Simulation summary

formula & symmetry & case & functional & remark & result & experimental value \\
\hline
SnGeS2 & Pmc21 & - & MS2 & - & calculated lowest direct band-gap energy E$_{dir}$ 1.277 eV & - \\
HfN$_3$Nb$_2$ & Immm, #71 & - & PBE & - & mean density of states in a window of roughly ±0.2 eV centred on E$_F$ 0.312 states/eV per atom & - \\
Al1 Bi2 O6 Sc1 & #146 & +1% biaxial strain in the (0001) plane & HSE06 & - & calculated lowest direct band-gap energy E$_{dir}$ 4.284 eV & - \\
ordered Sr$_{0.5}$Ca$_{0.5}$Hf$_{0.5}$Zr$_{0.5}$O$_3$ & F$\bar{4}$3m, #216 & at 6 gigapascals & r2SCAN+rVV10 & - & calculated VBM–CBM gap 4.1 eV & - \\
ordered Cd$_{0.75}$Zn$_{0.25}$S & P3m1, #156 & - & PW91 & - & calculated lowest direct band-gap energy E$_{dir}$ 1.191 eV & - \\
C2SiN4 & Pm & - & PBEsol & - & cell volume per atom 7 Å^3/atom & - \\
AsFePt & P$\bar{6}$2m, #189 & - & PBE & - & mean density of states in a window of roughly ±0.2 eV centred on E$_F$ 1.028 states/eV per atom; spin polarisation near the Fermi level -68.08 %; max. atomic spin moment m$_s$ 2.745 Bohr magnetons & - \\
LiNaTe & P4/nmm, #129 & - & PET-OMAD-S (machine-learned potential) & - & G$_{Hill}$ 14.52 GPa; E$_{VRH}$ 36.15 GPa; elastic tensor component C$_{11}$ 48.36 GPa; elastic tensor component C$_{12}$ 7.78 GPa; elastic tensor component C$_{13}$ 15.06 GPa; elastic tensor component C$_{33}$ 40.49 GPa & - \\
ClINi & - & 2D form & WC & - & max. atomic spin moment m$_s$ 1.319 Bohr magnetons & - \\
HfO$_8$Si$_3$ & C2/m, #12 & - & PET-OMat-S (machine-learned potential) & - & cell volume per atom 9 Å^3/atom & - \\
BiSe$_4$V & P$\bar{6}$m2, #187 & - & LDA & - & magnetic moment 0.2 μB per atom & - \\
GaN$_3$ScY & P3m1, #156 & - & PBE & - & elastic tensor component C$_{13}$ 86.94 GPa; elastic tensor component C$_{33}$ 357.8 GPa; elastic tensor component C$_{44}$ 68.10 GPa; ν$_{VRH}$ 0.339; polycrystalline longitudinal sound velocity 6.834 km s⁻¹; polycrystalline shear wave velocity 3.375 km s⁻¹ & - \\
cubic Co1 Li1 O2 & #227 & - & PBE+U & - & formation enthalpy -1.8 eV atom⁻¹ & Co1 Li1 O2 (R-3m): formation enthalpy = -678.1 kJ/mol (powder, 298 K, high-temperature oxide melt drop solution calorimetry) \\
Ru6MoSi6 & P6/mmm & - & r2SCAN+rVV10 & - & formation enthalpy -0.2 eV atom⁻¹ & - \\
ordered InP$_{0.25}$As$_{0.75}$ & Fmm2, #42 & - & PET-MAD-S 1.6 (machine-learned potential) & - & energy relative to the ordered Pmm2 structure -1.072 meV/atom & - \\
C$_2$Na$_2$Pd & P$\bar{3}$m1, #164 & at 10 gigapascals & SevenNet-0 (machine-learned potential) & - & cell volume per atom 15 Å^3/atom & - \\
Sn2PbSi & Pmm2 & -0.75% biaxial strain in the (001) plane & PBE & - & lattice constant a 4.487 Å; length of lattice vector b 4.553 Å; unit cell dimension c 6.584 Å; ρ 5.836 g/cm^3; mean nearest-neighbour (NN) spacing 2.740 Å; minimum distance from Si to its nearest neighbors 2.682 Å & - \\
AlAsGa$_2$N$_4$ & P$\bar{4}$2m, #111 & - & PET-OMat-S (machine-learned potential) & - & wavenumber of the lowest-lying optical phonon at the Brillouin zone centre (negative if imaginary) 145.2 cm^-1 & - \\
3R-MoS$_2$ & R3m, #160 & (0001) plane strained biaxially by +1.5% & PBE+D3(BJ) & without LO-TO splitting & highest-frequency Γ mode without LO–TO splitting 456 cm^-1 & unstrained MoS2 (P63/mmc): highest zone-centre phonon = 470 cm⁻¹ (300 K, infrared reflectivity) \\
AlO$_4$Ta & C2/m, #12 & -2.25% uniaxial strain parallel to [010] & PBEsol & doubtful & electron effective mass m* 1.26 mₑ & - \\
MoSeTe & - & 2D form & HSE06 & - & calculated lowest direct band-gap energy E$_{dir}$ 1.757 eV & - \\
SrPbNb2O6 & P4/mmm & - & PBEsol & - & ρ 7.328 g/cm^3; mean nearest-neighbour (NN) spacing 2.174 Å; lattice constant a 4.022 Å; unit cell dimension c 8.076 Å; mean distance d$_{avg}$ of the 6 nearest atoms from the Nb site 2.014 Å & - \\
L10 NiFe & P4/mmm & +1% biaxial strain in the (001) plane & r2SCAN & - & mean density of states in a window of roughly ±0.2 eV centred on E$_F$ 0.621 states/eV per atom; average band velocity magnitude at E$_F$ 5.121 10⁵ m/s; spin polarisation near the Fermi level -57.81 %; max. atomic spin moment m$_s$ 2.927 Bohr magnetons; E(ε) − E(0) 1.526 meV/atom; mean in-plane stress σ$_∥$ (positive = tensile) 2.627 GPa & unstrained NiFe (alloy, Fm-3m): ordered moment = 2.6 μB (for Fe, neutron diffuse scattering) \\
ScAlO3 & Cm & -3.6% uniaxial strain along [001] & SevenNet-l3i5 (machine-learned potential) & - & cell volume per atom 11 Å^3/atom & unstrained ScAlO3 (Pnma): volume = 9.30 Å³/atom (293 K, diffraction) \\